Compound	Symmetry	System	lab value	Method	Remark	Result
calcium bromide	R3̄m	cell parameters taken from CaCl₂	-	M05	-	computed smallest direct gap 7.128 eV
CaZnP	C2/m	under uniaxial strain of +3% in the [010] direction, other dimensions fixed	-	HSE06 hybrid DFT	-	computed smallest direct gap 1.266 eV; energy relative to the unstrained cell 6.082 meV/atom; uniaxial stress, positive in tension 2.916 GPa
BiTeS2	C2	-	-	DFT-LDA	doubtful: the gap is so narrow that the bands may be crossed or inverted	computed smallest direct gap 0.284 eV
Cu2CdSiSe4	Pmn21	+4.5% shear strain between [100] and [001]	-	SCAN0	-	computed smallest direct gap 2.417 eV
InAlBP₃	P3m1	cell parameters taken from InAlBAs₃	-	HSE06 hybrid DFT	-	computed smallest direct gap 0.691 eV
RbCaH₂F	P4/mmm	+0.8% strain applied along the [100] axis	-	r2SCAN meta-GGA	-	computed smallest direct gap 3.566 eV
ZnSiN2	I-42d	-	-	r2SCAN meta-GGA	-	computed smallest direct gap 3.911 eV
InSeS	P2₁/c	-	-	HSE06 hybrid DFT	-	computed smallest direct gap 2.418 eV
AuBS2	P21	on the lattice of AgBS2	-	evGW0@PBEsol	-	computed smallest direct gap 1.534 eV
ordered Mg₀.₅Cd₀.₂₅Zn₀.₂₅Te	Pmm2	+2.25% shear, axes [010] and [100]	-	evGW0@r2SCAN	-	computed smallest direct gap 2.811 eV
GaB₂P₂Sb	P3m1	-	-	SCAN	-	computed smallest direct gap 0.740 eV
B3 beryllium telluride	-	+2.4% isotropic strain within the (110) plane	unstrained BeTe (F-43m): smallest direct gap = 4.2 eV	HSE12s	-	computed smallest direct gap 4.041 eV
Na2CuRhCl6	R3	-	-	HSE06 hybrid DFT	-	computed smallest direct gap 2.927 eV
Mn2SnS4	Cmmm	+0.75% shear strain between [010] and [100]	-	HSE06 hybrid DFT	-	computed smallest direct gap 2.099 eV; largest spin moment on one atom 4.546 μB; energy relative to the unstrained cell 0.132 meV/atom; shear stress 0.276 GPa
wurtz-kesterite copper zinc silicon sulfide	-	+2% strain applied along the [100] axis	unstrained Cu2ZnSiS4 (wurtz-stannite, Pmn21): smallest direct gap = 3.32 eV (300 K)	HSE06 hybrid DFT	-	computed smallest direct gap 2.942 eV; energy relative to the unstrained cell 3.041 meV/atom; uniaxial stress, positive in tension 2.661 GPa
full-Heusler NbFe₂Al	Fm3̄m	-1% isotropic strain within the (110) plane	-	HSE06 hybrid DFT	-	computed smallest direct gap 1.052 eV; energy relative to the unstrained cell 4.491 meV/atom; mean in-plane stress, positive in tension -5.494 GPa
Sb2S3	P21/c	-1.6% biaxial strain in the (010) plane	unstrained Sb2S3 (Pnma): smallest direct gap = 1.72 eV (single crystal, direct, optical absorption)	HISS+SOC	-	computed smallest direct gap 2.462 eV
chalcopyrite beryllium silicon nitride	I4̄2d	pressure: 7.5 GPa	-	HSE06 hybrid DFT	-	computed smallest direct gap 4.894 eV
In5GaN6	C222	-	-	HSE06 hybrid DFT	-	computed smallest direct gap 0.786 eV
GeCO₂Cl	C2/m	cell parameters taken from PbCO₂Cl	-	HSE06 hybrid DFT	-	computed smallest direct gap 3.691 eV
magnesium selenide	P3m1	-	MgSe (zinc blende, F-43m): band gap = 4.05 eV (300 K)	AM05	-	computed smallest direct gap 2.622 eV
chalcopyrite magnesium silicon phosphide	-	-	band gap = 2.03 eV (chalcopyrite, 298 K, pseudodirect, E perpendicular to c, photoconductivity)	MN15	-	computed smallest direct gap 3.176 eV
indium monotelluride	Fmm2	-	InTe (tetragonal TlSe-type, I4/mcm): band gap = 0.4 eV (77 K, scanning tunnelling spectroscopy)	HSE12	-	computed smallest direct gap 1.299 eV
HfRhAs	F4̄3m	cell parameters taken from TiRhAs	-	M08-HX	-	computed smallest direct gap 4.115 eV
Ca3GeN3	R-3	-	-	DFT (PBEsol)	-	computed smallest direct gap 0.967 eV
W2SnS3Se3	Cm	+0.8% biaxial strain in the (001) plane	-	optB88-vdW	-	computed smallest direct gap 0.409 eV
HgAlSe	P6̄m2	-	-	HSE06 hybrid DFT	-	computed smallest direct gap 0.838 eV
ZrSn₂SSe₅	P3m1	-	-	DFT-LDA	-	computed smallest direct gap 0.802 eV
YClBr₂	C2/m	+0.75% isotropic strain within the (001) plane	-	DD-r2SCANH	-	computed smallest direct gap 7.066 eV
ordered Mg₀.₂₅Cd₀.₂₅Zn₀.₅Te	I4̄2m	-	-	DFT-LDA	-	computed smallest direct gap 1.067 eV
Sn₃NO₄F₃	R3	-	-	HSE06 hybrid DFT	-	computed smallest direct gap 2.764 eV; hole mass (harmonic mean over directions) 3.084 m_e
elpasolite K₂LiAlH₆	-	+1.6% isotropic strain within the (001) plane	-	HSE06 hybrid DFT	-	computed smallest direct gap 3.894 eV